Calculated properties

LAK gives ScCuSn [P6₃mc, #186] (remark: doubtful: it includes the strain energy of another functional's geometry) a ΔH_f of -0.47 eV/atom. HSE06 hybrid DFT gives GaSb (gallium antimonide) (shear strain of +3.6% between the [001] and [110] directions) a computed direct band gap of 0.664 eV. In experiments on unstrained GaSb (zincblende, F-43m), the band gap is 0.7 eV (300 K). optB88-vdW predicts that Zr2GaC [P63/mmc] has an electronic density of states near the Fermi level (within about 0.2 eV) of 0.381 states/eV per atom. r2SCAN meta-GGA predicts that KCuH2 [C2/m] (+1% uniaxial strain along [001]) has a computed energy band gap of 1.53 eV. WC predicts that CaLiIn₅ [P4/mmm, #123] (cell parameters taken from CaZnIn₅) has a computed energy band gap of 0.00 eV. OFR2 predicts that WC-type ZrSe has a cell volume per atom of 19.7 A^3/atom. DFT (PBEsol) gives ZrSiC2 [Pmn21] a ΔH_f of -0.21 eV/atom. vdW-DF predicts that ScTiMo₄ [F-43m, #216] (cell parameters taken from ScHfMo₄) has an electronic density of states near the Fermi level (within about 0.2 eV) of 0.841 states/eV per atom. PET-MAD-S 1.6 (machine-learned potential) predicts that NbIr₃ [Pm-3m, #221] (+1% [110] uniaxial strain) (remark: without LO-TO splitting) has a highest-frequency Γ mode without LO–TO splitting of 173 cm-1. DFT-LDA predicts that alpha-germanium selenide (remark: without LO-TO splitting) has a highest-frequency Γ mode without LO–TO splitting of 218 cm-1. In the lab, GeSe (gamma, hexagonal layered, P63mc) shows a highest zone-centre phonon of 269 cm⁻¹ (Raman spectroscopy). HSEsol gives Ca₂GeP₂ [Cmc2₁, #36] a computed energy band gap of 0.64 eV. PET-OMat-S (machine-learned potential) gives NbNiCuAl [P63mc] a ΔH_f of -0.28 eV/atom. r2SCAN+SOC gives Heusler TiCo₂Al (ε_biax = +3.6% in the (001) plane) a computed energy band gap of 0.00 eV. TM predicts that W2TaAl [P42/mmc] has a ΔH_f of -0.12 eV/atom. DFT (PBEsol) predicts that GaAl₃P₃N [Amm2, #38] has a G_VRH of 47.34 GPa, a Hill-averaged Young's modulus of 121.5 GPa, a Hill-averaged Poisson ratio of 0.284, a Vickers hardness (empirical model) of 7.149 GPa, an isotropic aggregate V_P of 7.210 km s⁻¹ and a transverse wave speed c_T in a polycrystalline solid of 3.962 km s⁻¹. HSE12s gives Ni₅Al [Cmmm, #65] (remark: doubtful: the cell isn't fully relaxed) a total magnetic moment per atom of 0.69 μB per atom. PET-OMat-S (machine-learned potential) predicts that ordered Mg₀.₅Zn₀.₅SnAs₂ [I-4, #82] has a G_VRH of 24.04 GPa, a Hill-averaged Young's modulus of 62.06 GPa, a C11 of 68.40 GPa, a C12 of 38.95 GPa, a C13 of 39.47 GPa and a C33 of 72.21 GPa. r2SCAN meta-GGA gives ordered Ba₀.₅Ca₀.₅AgSn [Imm2, #44] (ε_biax = -1.5% in the (100) plane) a lattice parameter a of 4.972 Å, a b-axis length of 7.828 Å, a c of 8.340 Å, a mass per unit volume of 6.452 g/cc, a nearest-neighbor distance averaged over all atoms of 2.985 Å and a distance from tin to the closest atom in its first coordination shell of 2.828 Å. DFT (PBEsol) gives stishovite (SiO2) [P42/mnm] (-3% uniaxial strain along [100]) a cell volume per atom of 7.8 A^3/atom. In the lab, unstrained SiO2 (P42/mnm) shows a volume of 7.75 Å³/atom (diffraction). r2SCAN+D3(BJ) predicts that ZnS [P63mc] (+2% biaxial strain in the (0001) plane) has a computed energy band gap of 2.55 eV. Measurements on unstrained ZnS (zincblende, F-43m) find a band gap of 3.8 eV (direct). SOGGA predicts that NaCa₂AsO [P4/mmm, #123] has a ΔH_f of -1.64 eV/atom. mBEEF predicts that BaRu₂SiP [I4mm, #107] has a cell volume per atom of 20.2 A^3/atom. DFT-LDA gives LiAgSe [P6₃/mmc, #194] (remark: doubtful: it relaxed to a cell whose proportions differ from the given one's by over 8%) a softest optical mode frequency at q = 0 (negative if unstable) of -74.15 cm-1. r2SCAN meta-GGA predicts that ordered MgAl₀.₅In₁.₅O₄ [R-3m, #166] (cell parameters taken from Mg₂AlGa₃O₈) has a nearest-neighbor distance averaged over all atoms of 1.909 Å and an avg. NN distance at the In site (6 neighbors) of 2.075 Å. DFT (PBEsol) predicts that Pb₃CdS₂Se₂ [R3m, #160] (-4.5% [11-20] uniaxial strain) has a cell volume per atom of 25.0 A^3/atom. rev-vdW-DF2 gives SrAl₂Te₄ [I422, #97] a computed energy band gap of 1.57 eV. HSE06 hybrid DFT gives CaHOF [R3m, #160] (ε_biax = -0.8% in the (0001) plane) a softest optical mode frequency at q = 0 (negative if unstable) of 240.0 cm-1. DFT (PBEsol) predicts that KInS₂ [I-4m2, #119] has an ε_s of 10.7. HSEsol gives CaReF₆ [R-3, #148] (ε_biax = -1% in the (11-20) plane) (remark: without LO-TO splitting) a highest-frequency Γ mode without LO–TO splitting of 681 cm-1. AM05 gives Sr2PdO4 [Cmmm] a ΔH_f of -1.77 eV/atom. PET-OMAD-S (machine-learned potential) gives CuAgHgGeSe₃Te [P1, #1] a cell volume per atom of 25.5 A^3/atom. r2SCAN meta-GGA gives ferroelectric orthorhombic zirconia (remark: without LO-TO splitting) a highest-frequency Γ mode without LO–TO splitting of 724 cm-1. Experiment gives ZrO2 (monoclinic, P21/c) a highest zone-centre phonon of 753 cm⁻¹ (powder, Raman spectroscopy).